{"compound": "Ga8P7As", "space_group": "No. 146", "system": "+1% biaxial strain in the (0001) plane", "method": "HSE06@PBE", "remark": "doubtful: the step to a band edge, which was taken from another method's bands, may not hold here", "computed bandgap [eV]": 0.29}
{"compound": "stishovite (SiO2)", "space_group": "P42/mnm", "method": "GW (G₀W₀@PBE)", "computed bandgap [eV]": 8.17, "experiment": "optical gap = 8.75 eV (single crystal, 290 K, optical absorption threshold)"}
{"compound": "tetragonal caesium superoxide", "method": "revPBE", "computed bandgap [eV]": 0.00}
{"compound": "BiPTa2O4Te4", "space_group": "No. 8", "method": "PW91", "computed bandgap [eV]": 0.27}
{"compound": "stannic oxide", "space_group": "No. 60", "system": "on the lattice of PbO2", "method": "r2SCAN", "computed bandgap [eV]": 0.44, "experiment": "SnO2 (Pbcn): band gap = 3.74 eV (film, optical transmission)"}
{"compound": "TiCoSi", "space_group": "No. 62", "method": "optB88-vdW", "computed bandgap [eV]": 0.00}
{"compound": "tungsten triselenide", "space_group": "No. 191", "system": "at 8 GPa", "method": "HSE06", "computed bandgap [eV]": 0.00}
{"compound": "Cs2TlNiF6", "space_group": "No. 225", "method": "WC", "computed bandgap [eV]": 0.00}